A neutral Na monovacancy in NaBr in #166 (under +1.5% of biaxial strain in the (111) plane, 32-atom cell, Br-rich) was studied in GGA-PBE, where its formation energy equals 0.97 eV. Si(111) (9.5 Å film, hydrogen-capped) was studied in GGA-PBE, where its electron affinity equals 3.69 eV. Within GGA-PBE, HfGeO₄ in #7 (remark: doubtful) is found to have a hole mass (harmonic mean over directions) of 3.464 m_e. Within PBE+D3(BJ), a 2D sheet of BiSbTe₃ in #12 (1 layer) is found to have a theoretical band gap of 0.90 eV. Within PW91, In2CN in R-3m is found to have a density of states within about 0.4 eV of the Fermi level of 0.418 states/eV per atom. LaNiSi2 in Cmcm was studied in r²SCAN, where its volume equals 18.0 Å³ per atom. Within GGA-PBEsol, NiSi(010) in #59 (11.4 Å film) is found to have a work function of 4.96 eV. Experimentally, NiSi (Pnma) has a work function of 4.82 eV. Li₂Pd₂PtSN₈ in #12 was studied in r²SCAN, where its volume equals 10.6 Å³ per atom. AlCu(112̄0) in #187 (8.4 Å film) was studied in GGA-PBE, where its theoretical band gap equals 0.00 eV. Experiment gives bulk AlCu (body-centered orthorhombic) a band gap of 0 eV (metallic, no gap). A (001) slab of KCl (about 12 Å thick, with Tl for the outermost K) was studied in DFT-LDA, where its ionization potential equals 5.58 eV. Within GGA-PBE, 2H-GaSb(112̄0) (6.6 Å film) is found to have an ionization potential of 4.94 eV. Measurements on GaSb (F-43m) find an ionisation energy of 4.76 eV. GaAlNP in #31 was studied in r²SCAN, where its bulk modulus equals 120 GPa. Within DFT-LDA, a Nb-for-Ti substitution in Hf₃ZrTi₂N₆ in #2 (1 in 4) is found to have a density of states within about 0.4 eV of the Fermi level of 0.355 states/eV per atom. Within r²SCAN, VWN₂ in #44 is found to have a volume of 9.4 Å³ per atom. Within r²SCAN, GeSb₂Se₂Te₂(101̄1) in #166 (3.5 Å film) is found to have a density of states within about 0.2 eV of the Fermi level of 0.402 states/eV per atom. The (11-20) surface of CsAsF6 in R-3 (7.4 Å film) was studied in r²SCAN, where its surface energy equals 0.10 J/m². Within PBE+D3, SnS₂(001) in #227 (10.4 Å film) (remark: doubtful: it includes the strain energy of another functional's geometry) is found to have a surface energy of 0.46 J/m². Within GGA-PBEsol, a Pb-for-Re substitution in Ti₂ReB₂ in #127 (1 in 6) is found to have a lattice constant a of 5.923 Å, a lattice constant c of 3.195 Å, a mean distance from the doped site to its 12 nearest neighbours of 2.700 Å and a change in volume per atom of 2.548 %. A 2D sheet of Cd₂I₃Cl in #166 (3 layers) was studied in SevenNet-l3i5+D3(BJ) (machine-learned potential), where its cleavage energy equals 0.20 J/m². Within GGA-PBE, InGaP2 in Pmn21 (under -2.25% of biaxial strain in the (001) plane) is found to have a theoretical widest gap near the Fermi level of 0.871 eV and a theoretical gap between filled and empty levels of 0.871 eV. In experiments on unstrained Ga0.5In0.5P (alloy, F-43m), the band gap is 1.9 eV (298 K, direct, random alloy (disordered Ga/In)). tetragonal Pt₂Si(100) (9.8 Å film) was studied in GGA-PBE, where its work function equals 5.19 eV. In the lab, Pt2Si (I4/mmm) shows a work function of 5.17 eV (photoemission in ultrahigh vacuum). K₆CTe in #12 was studied in RPBE (remark: doubtful: it relaxed to a cell whose proportions differ from the given one's by over 8%), where its density of states within about 0.4 eV of the Fermi level equals 0.555 states/eV per atom. YPt₅ in #191 was studied in vdW-DF-cx, where its density of states within about 0.4 eV of the Fermi level equals 0.668 states/eV per atom. An Au-for-Ag substitution in Li₂AgSn in #216 (1 in 8) was studied in r²SCAN, where its lattice constant a equals 6.527 Å, its mean distance from the doped site to its 8 nearest neighbours equals 2.812 Å and its change in volume per atom equals -0.319 %. Within r²SCAN+rVV10, a N-for-O substitution (site 3 of 4) in LuScSi₂O₇ in #5 (1 in 21) is found to have a net spin moment of the cell of 1 μB and a largest spin moment on one atom of 0.511 μB. The (100) surface of Ba2CaB2O6 in C2/m (12.6 Å film) was studied in PW91, where its theoretical band gap equals 2.96 eV. MnTi2O4 in Fd-3m was studied in GGA-PBEsol, where its lattice constant a equals 8.465 Å, its density equals 4.701 g/cm³, its mean distance to the nearest neighbour equals 1.993 Å and its mean distance from Mn to its 4 nearest neighbours equals 1.975 Å. Measurements on it find a = 8.6 Å (spinel, powder) and a density of 4.37 g/cm³ (spinel, pycnometry). Within SevenNet-l3i5 (machine-learned potential), GaAl₄P₂Sb₃ in #160 (remark: without LO-TO splitting) is found to have a highest zone-center phonon frequency of 395 cm⁻¹. A F-for-O substitution in cubic perovskite SrTiO₃ (1 in 24) was studied in GGA-PBEsol, where its lattice constant a equals 3.898 Å, its mean distance from the doped site to its 2 nearest neighbours equals 2.057 Å and its change in volume per atom equals 0.529 %. Within HSE, SiGe(112̄0) in #166 (7.9 Å film, hydrogen-capped) is found to have an ionization potential of 5.04 eV. Within GGA-PBE, a sheet of As2Se2S is found to have a formation energy of -0.12 eV per atom. Within r²SCAN+rVV10, In₂GaAl₂N₅ in #8 (remark: doubtful: it includes the strain energy of another functional's geometry) is found to have an energy of mixing from Ga3Al2N5 and In3Al2N5 in the Cm structure of 10.23 meV/atom.